Calculations on C₇H₅I₂NO₂ in P1̄ with rVV10 (remark: doubtful) yield a m_e* of 6.38 m_0. With DFT-PBEsol, we obtain for the In-Sn-Bi compound InSnBi in Pnma (+1.5% equibiaxial strain in (010), other strain components zero) a density of states within about 0.4 eV of the Fermi energy of 0.502 states/eV per atom. Calculations on Ti2Ru6C in Fm-3m with AM05 yield a density of states within about 0.2 eV of the Fermi energy of 1.003 states/eV per atom. Calculations on AgCuMgSiSe₄ in I4̄ with DFT (r2SCAN) yield a heat of formation of -0.62 eV per atom. Calculations on the Mg-Co-Ir-Sn compound MgCoIrSn in F4̄3m with hybrid DFT (HSE06) yield a density of states within about 0.2 eV of the Fermi energy of 0.331 states/eV per atom, a spin polarization near E_F of -2.54 % and a largest local magnetic moment (spin contribution) of 1.749 Bohr magnetons. With DFT-PBEsol, we obtain for Ca₂PH in P4/nmm a m_e* of 0.62 m_0. With r2SCAN+rVV10, we obtain for C6H12N2PdS4 in P-1 (at 1.5 GPa) (remark: doubtful) a m_e* of 5.53 m_0. With PET-OMat-S (machine-learned potential), we obtain for the Y-Ir-Au compound Y₄Ir₃Au in P4/mmm (3 GPa) an atomic volume of 20.4 Å³/atom. With DFT (r2SCAN), we obtain for the Mn-Fe compound MnFe₄ in C2/m (+3.6% equibiaxial strain in (001), other strain components zero) a density of states within about 0.2 eV of the Fermi energy of 0.754 states/eV per atom, a spin polarization near E_F of -57.03 % and a largest local magnetic moment (spin contribution) of 3.347 Bohr magnetons. With DFT (LDA), we obtain for the magnesium zinc molybdenum oxide MgZnMo₂O₈ in P2 a m_e* of 1.38 m_0. Calculations on the lithium vanadium oxide LiVO₃ in R3̄ with r2SCANh yield a computed direct gap E_g,dir of 3.892 eV and a median of the optical transition energies of 7.091 eV. In experiments on LiVO3 (C2/c), the band gap is 3.1 eV (powder, 295 K, diffuse reflectance). With HSE12s, we obtain for B₂Sb₃N₄P in I4̄m2 a computed electronic band gap of 0.00 eV. With LAK, we obtain for the nickel tin antimonide Ni₂SnSb in P6̄m2 (biaxial ε_∥ = +2.25%, (112̄0) plane) an atomic volume of 18.3 Å³/atom. With DFT (r2SCAN), we obtain for chalcopyrite AgAlSe2 in I-42d (-0.5% biaxial strain in the (001) plane) a strain energy of 0.214 meV per atom and a mean in-plane stress (negative in compression) of -0.275 GPa. Calculations on Ti3Co4Pt in R-3m with PET-OMat-S (machine-learned potential) yield a Hill-averaged shear modulus G_H of 55.80 GPa, a modulus of elasticity (Hill average) of 152.0 GPa, a C11 of 288.4 GPa, a C12 of 155.9 GPa, a C13 of 120.8 GPa and a C33 of 282.6 GPa. With DFT-PBEsol, we obtain for the Ru-In compound RuIn₃ in P4₂/mnm (uniaxially strained by -1.6% along [100]) a computed direct gap E_g,dir of 0.612 eV. With MACE-MPA-0 (machine-learned potential), we obtain for BaNiGe3 in I4mm a compression modulus of 67 GPa. Calculations on Lu₂CCl₂ in R3̄m (+2% [11̄00] uniaxial strain, lateral dimensions fixed) with r2SCAN+D3(BJ) yield a mean NN distance of 2.547 Å, a shortest C–X distance (X in the first shell) of 2.446 Å and a longest center-to-vertex distance in the C coordination polyhedron of 2.479 Å. Calculations on the strontium silver antimonide SrAg₄Sb₄ in I4/m with GAM yield a density of states within about 0.2 eV of the Fermi energy of 0.328 states/eV per atom. With hybrid DFT (HSE06), we obtain for SnSc₂Se₂Te₂ in C2 (ordered C2 structure) an E − E(Imm2 ordering) of -11.97 meV per atom. Calculations on the lithium zinc titanium oxide Li₂ZnTi₃O₈ in P2₁3 (biaxial ε_∥ = -0.8%, (001) plane) with DFT (r2SCAN) yield a computed direct gap E_g,dir of 3.665 eV. Calculations on the iron boride FeB₂ in P6/mmm with DFT-PBEsol yield a heat of formation of -0.12 eV per atom. Calculations on Sr6Ca6SnSi5 in P-6 (+0.75% biaxial strain in the (0001) plane) with vdW-DF3-opt2 yield an atomic volume of 30.5 Å³/atom. Calculations on W3MoSe6Te2 in Pmm2 (+4.5% shear strain between [010] and [001]) with r2SCAN+D3(BJ) yield a hole effective mass m_h* harmonically averaged over directions of 0.604 m_0, a strain energy of 2.236 meV per atom and a shearing stress of 0.654 GPa.